First-principles data

Ti₄CrAlN₂ (space group P6̄m2, hexagonal), neutral Cr-on-Al antisite defect, 32-atom simulation cell
functional: PBEsol
density of states N(E) averaged over approximately EF ± 0.4 eV: 0.744 states/eV per atom
spin polarization near the Fermi level: -4.25 %
max. atomic spin moment ms: 2.578 Bohr magnetons

In3AlAsSb3 (space group P3m1), neutral In-on-Sb antisite (site 3 of 3), 32-atom cell
functional: r2SCAN
mean radial displacement of the defect's first coordination shell (positive outward): 0.001 Å
maximum host-atom displacement: 0.106 Å

MnCu₄In (space group P6₃mc, hexagonal)
functional: HSE06
density of states N(E) averaged over approximately EF ± 0.4 eV: 0.225 states/eV per atom
spin polarization near the Fermi level: 13.62 %
max. atomic spin moment ms: 4.497 Bohr magnetons
observed: ordered moment 4.5 μB (for Mn, at 22 K, by neutron diffraction)

Rb2HgGeSe4 (space group I-4), (100) surface, 3.9 Å film
functional: N12-SX
calculated Eg (direct): 2.384 eV

tetragonal SrTiO₃ (space group I4/mcm, tetragonal), Zn dopant on a Ti site, substituted fraction x = 1/8
functional: LDA+U
remark: doubtful: the moment doesn't fit the electron count, so bands are partly filled on this k-mesh
total magnetic moment per cell: 1.074 Bohr magnetons
max. atomic spin moment ms: 0.118 Bohr magnetons

La₂RhNi₃Si₄ (space group P4̄m2, tetragonal), neutral La self-interstitial, 30 atoms per supercell, pure elements as reference
functional: WC
remark: doubtful: it includes the strain energy of another functional's geometry
E_form: 4.68 eV

Mg₂Ga (space group P6₃/mmc, hexagonal)
functional: r2SCAN+D4
volume: 20.1 Å3/atom
observed: Mg2Ga (P-62c): volume 20.15 Å³/atom (diffraction)

La₄In₂O (space group I4/mmm, tetragonal)
functional: PBEsol
E_form: -1.09 eV atom⁻¹